Computed values

* Ta5W (P4/mmm), (101) surface, 12.4 Å film: WC (remark: doubtful: it includes the strain energy of another functional's geometry) surface energy γ 3.27 J m-2
* L12 Cu3Au (Pm-3m), Mn(Cu) center, 1-in-24 replacement: r²SCAN+rVV10 (remark: doubtful: it includes the strain energy of another functional's geometry) ΔE_sub -0.26 eV
* Ga13Mg3 (Amm2), V(Ga)^{0} center (site 1 of 7), 32-atom simulation cell: r2SCAN density of electronic states g(E) within roughly 0.4 eV on either side of the Fermi level 0.361 states/eV per atom
* W2S3Te, Bi substituting for W (next to 5 S and 1 Te) in a sheet, 1 in 12: r2SCAN ΔE_sub 4.53 eV
* Sn5AgSr2 (I4mm), H(i)^{0} center, 32-atom cell, chemical potentials of the pure elements: MS-PBEl (remark: doubtful: it includes the strain energy of another functional's geometry) formation energy 0.17 eV
* (100) Pd2RhFe3 surface (Cmmm), film thickness 7.5 Å: MS1 (remark: doubtful: it includes the strain energy of another functional's geometry) surface energy γ 2.02 J m-2
* In2AlPAs2 (I-4m2), neutral As-on-P antisite, 30-atom cell: r2SCAN mean outward NN displacement Δr around the defect 0.062 angstrom, largest displacement of a host atom 0.062 angstrom
* (001) AlY2 surface (Pnma), film thickness 9.4 Å: mBEEF workfunction 3.54 eV
* Ga3AlRh4Ge2 (Cm): r2SCAN volume per atom 15.5 A^3/atom
* Ni3Sb (Pm-3n), Sb(Ni)^{0} center, 32-atom host supercell, Ni-rich regime: r2SCAN formation energy 1.77 eV
* Zr3NbC2N2 (P-6m2): PBEsol density of electronic states g(E) within roughly 0.2 eV on either side of the Fermi level 0.365 states/eV per atom, Hill shear modulus 160.4 GPa, Young's modulus (Voigt–Reuss–Hill average) 400.4 GPa, C11 494.6 GPa, C12 152.8 GPa, C13 138.8 GPa
* AlNiRuNb (I-4m2): PET-OMat-S (machine-learned potential) (remark: without LO-TO splitting) highest phonon wavenumber at q = 0 (without LO–TO splitting) 321 1/cm
* Hg4BeTe5, (010)-oriented slab, ~9 Å thick, indexed on the ordered crystal's axes, outermost Te replaced by Se: GAM E_vac − E_VBM 5.12 eV
* ordered Zr2Ge0.5Si0.5 (P4/mcc), Ge(Si)^{0} center, 24-atom simulation cell: r²SCAN+SOC density of electronic states g(E) within roughly 0.4 eV on either side of the Fermi level 0.511 states/eV per atom
* rhombohedral NaN3, O(i)^{0} center, 32-atom simulation cell: r²SCAN+D3(BJ)-ATM total spin magnetic moment of the cell 2 Bohr magnetons, max. atomic spin moment m_s 0.570 Bohr magnetons
* Pd3La3Ge (Imm2): PBEsol Θ_D (elastic) 178.2 K
* Na2K2SSe (P4mm), V(S)^{0} center, 48-atom simulation cell: HSE06 largest displacement of a host atom 0.190 angstrom
* TiNbMo14 (Cmmm), neutral Nb-on-Mo antisite (site 1 of 6), 32-atom cell, from the pure elements: PBEsol formation energy -0.26 eV
* (001) Sn3AuSb surface (P21/c), film thickness 12.0 Å: r2SCAN workfunction 4.11 eV
* Ti2PdAl8 (P4/mmm), Hf substituting for Ti, 1 in 8: r²SCAN+SOC density of electronic states g(E) within roughly 0.4 eV on either side of the Fermi level 0.440 states/eV per atom
* GaZnY (P63mc): r²SCAN+SOC density of electronic states g(E) within roughly 0.4 eV on either side of the Fermi level 0.196 states/eV per atom
* Heusler SnCo2Hf, Ni(Co) center, 1-in-16 replacement: PBEsol (remark: doubtful) total spin magnetic moment of the cell 13.59 Bohr magnetons
* AlCoVTi, (110)-oriented slab, t ≈ 8 Å, outermost Al atoms replaced with Mg: PBEsol density of electronic states g(E) within roughly 0.2 eV on either side of the Fermi level 0.991 states/eV per atom, degree of spin polarisation around E_F -15.18 %, max. atomic spin moment m_s 1.194 Bohr magnetons
* Sc2NO (C2/c): r2SCAN volume per atom 11.2 A^3/atom
* AgCu2 (I4/mmm): PBEsol ΔH_f 0.08 eV/atom
* Al12Nb3Ti (Im-3m): PBEsol volume per atom 15.6 A^3/atom
* (010) MgBaF4 surface (Cmc21), film thickness 21.9 Å: PBEsol theoretical band-gap energy 6.68 eV; vs experiment: bulk MgBaF4 (Cmc21): optical gap 9.5 eV (absorption onset from transmission and excitation spectra)
* AgAuMg2 (Fm-3m): r2SCAN lattice parameter a 6.560 angstrom, theoretical density 8.316 g/cm³, mean NN distance 2.841 angstrom, shortest interatomic distance 2.841 angstrom
* AgGa7 (Fm-3m): HSE06 (remark: doubtful) density of electronic states g(E) within roughly 0.4 eV on either side of the Fermi level 0.366 states/eV per atom
* gamma′-NiFe3N: sX-LDA (remark: doubtful: the cells may be in different spin or electronic states, so their differences needn't come from the stated change) max. atomic spin moment m_s 3.617 Bohr magnetons
* Bi2MnS4 (C2/m), S(Mn)^{0} center (site 1 of 2), 28-atom cell, chemical potentials of the pure elements: PBEsol (remark: not the ground state) formation energy 1.88 eV
* Ga2ZrSc2, (101)-oriented slab, ca. 12 Å thick, in the ordered crystal's own setting: HSE06 density of electronic states g(E) within roughly 0.2 eV on either side of the Fermi level 0.677 states/eV per atom